DFT results

[MACE-MPA-0 (machine-learned potential)] BeCoNiGe (space group F-43m): lowest zone-center optical phonon frequency (negative if imaginary) = 185.9 1/cm
[PET-OMat-S (machine-learned potential)] Hf4NbC5 (space group I4/mmm): lowest zone-center optical phonon frequency (negative if imaginary) = 90.64 1/cm
[PET-MAD-S 1.6 (machine-learned potential)] Ga4AlN5 (space group I-4): lowest zone-center optical phonon frequency (negative if imaginary) = 197.5 1/cm
[PBE+D3(BJ)] InGaSeTe (space group Cm): lowest zone-center optical phonon frequency (negative if imaginary) = 36.53 1/cm
[PET-OMat-S (machine-learned potential)] W4GaS8 (space group F-43m): lowest zone-center optical phonon frequency (negative if imaginary) = 97.16 1/cm
[DFT (PBE)] PbSnSTe (space group R3m) (remark: doubtful): lowest zone-center optical phonon frequency (negative if imaginary) = 25.95 1/cm
[DFT (LDA)] Bi2Sb2SeTe5 (space group Pm): lowest zone-center optical phonon frequency (negative if imaginary) = 39.42 1/cm
[SevenNet-l3i5 (machine-learned potential)] Sc3In2N5 (space group I4/mmm): lowest zone-center optical phonon frequency (negative if imaginary) = 104.0 1/cm
[PBE+D3(BJ)] BiSb3Se2Te4 (space group Cm): lowest zone-center optical phonon frequency (negative if imaginary) = 36.91 1/cm
[PET-OMAD-S (machine-learned potential)] Pt4GeSi (space group C2/m): lowest zone-center optical phonon frequency (negative if imaginary) = 43.01 1/cm
[DFT (PBEsol)] Fe2CoPd (space group P4/mmm): lowest zone-center optical phonon frequency (negative if imaginary) = 122.8 1/cm
[PET-OMat-S+D3(BJ) (machine-learned potential)] WMoSe3Te (space group Pmn21): lowest zone-center optical phonon frequency (negative if imaginary) = 23.61 1/cm
[MACE-MPA-0 (machine-learned potential)] Cd2ZnTe3 (space group Cmc2_1): lowest zone-center optical phonon frequency (negative if imaginary) = 27.09 1/cm
[SevenNet-l3i5 (machine-learned potential)] IrWO5 (space group Amm2): lowest zone-center optical phonon frequency (negative if imaginary) = 62.38 1/cm
[DFT (PBEsol)] Ru2CoAl3 (space group Cmmm): lowest zone-center optical phonon frequency (negative if imaginary) = 117.1 1/cm
[DFT (PBEsol)] AuCuSn8 (space group C222): lowest zone-center optical phonon frequency (negative if imaginary) = 33.36 1/cm
[PET-OMAD-S (machine-learned potential)] In3Al2NAs4 (space group R3m): lowest zone-center optical phonon frequency (negative if imaginary) = 30.42 1/cm
[DFT (PBEsol)] TiNiSi (space group F-43m): lowest zone-center optical phonon frequency (negative if imaginary) = 305.1 1/cm, birefringence Δn (n_e − n_o) = 0.000
[PET-OMat-S (machine-learned potential)] TiTa2Ru3 (space group P4/mmm): lowest zone-center optical phonon frequency (negative if imaginary) = 36.14 1/cm
[PET-OMat-S (machine-learned potential)] WMoSi4 (space group Pmmn): lowest zone-center optical phonon frequency (negative if imaginary) = 131.1 1/cm
[MACE-MPA-0 (machine-learned potential)] BaSrRh4Ge4 (space group C2/m): lowest zone-center optical phonon frequency (negative if imaginary) = 46.60 1/cm
[PET-OMat-S (machine-learned potential)] Ta2NbSi6 (space group C222): lowest zone-center optical phonon frequency (negative if imaginary) = 113.9 1/cm
[DFT (PBEsol)] TaNbC2 (space group P-6m2): lowest zone-center optical phonon frequency (negative if imaginary) = 118.2 1/cm
[SevenNet-l3i5 (machine-learned potential)] Ag2GaAlO4 (space group P-3m1): lowest zone-center optical phonon frequency (negative if imaginary) = 41.18 1/cm
[DFT (PBEsol)] MgSiO3 (space group C2/m): lowest zone-center optical phonon frequency (negative if imaginary) = 164.4 1/cm, average ε_∞ = 3.195; vs observed: MgSiO3 (Pbca): electronic permittivity 2.76 (along a, 60 K, polarised infrared reflectance)
[DFT (PBEsol)] FeCoO2 (space group P4/mmm) (remark: not the ground state): lowest zone-center optical phonon frequency (negative if imaginary) = -145.8 1/cm
[PET-OMAD-S (machine-learned potential)] Ta3WMo2 (space group Amm2): lowest zone-center optical phonon frequency (negative if imaginary) = 101.8 1/cm
[DFT (PBEsol)] ScInGaN3 (space group P3m1): lowest zone-center optical phonon frequency (negative if imaginary) = 110.2 1/cm, average ε_∞ = 9.442, n_∞ (orientational average) = 3.073
[DFT (PBEsol)] Nb2As3P (space group Cm): lowest zone-center optical phonon frequency (negative if imaginary) = 132.2 1/cm
[PET-OMat-S (machine-learned potential)] Ge3C (space group R3m): lowest zone-center optical phonon frequency (negative if imaginary) = 87.86 1/cm
[DFT (PBEsol)] RuNiGe2 (space group Pmn2_1): lowest zone-center optical phonon frequency (negative if imaginary) = 95.72 1/cm
[DFT (PBEsol)] TaVN2 (space group Imm2): lowest zone-center optical phonon frequency (negative if imaginary) = 285.8 1/cm